Benchmark for SrHI (P4/nmm)

Lattice constant a. In the lab it is 4.323 Å (powder, Guinier X-ray diffraction). Calculations give 4.264 Å with HSE06+D3 and 4.303 Å with PBE+D3(BJ).

Density. Measurements give 4.43 g/cm³ (PbClF type, 298 K). Calculations give 4.61 g/cm³ with r²SCAN+rVV10, 4.433 g/cm³ with HSE06+D3, 4.72 g/cm³ with vdW-DF3-opt2, 4.78 g/cm³ with vdW-DF-cx, 4.67 g/cm³ with HSEsol, 4.36 g/cm³ with r2SCAN and 4.741 g/cm³ with PBE+D3(BJ).

Volume. In the lab it is 26.91 Å³/atom (diffraction). Calculations give 26.27 Å³/atom with rVV10, 24.97 Å³/atom with vdW-DF-cx, 23.5 Å³/atom with LDA, 25.52 Å³/atom with HSEsol, 25.16 Å³/atom with PBE+D3(BJ), 27.36 Å³/atom with r2SCAN, 25.86 Å³/atom with r²SCAN+rVV10, 26.28 Å³/atom with r²SCAN+D3(BJ)-ATM, 26.06 Å³/atom with r²SCAN+D3(BJ), 25.25 Å³/atom with vdW-DF3-opt2 and 26.91 Å³/atom with HSE06+D3.

Lattice constant c. In the lab it is 8.45 Å (PbFCl type). Calculations give 8.883 Å with HSE06+D3.